Computed values

We ran PBE0-1/3 on Hf₃ZrO₈ (space group P-4m2) (-1.5% (100) biaxial strain) and found that its theoretical smallest direct gap is 7.540 eV. When 2H-Ge is calculated with PBEsol, the volume is 22.8 Å³ per atom. Experimentally, Ge (Fd-3m) has a volume of 22.63 Å³/atom (diffraction).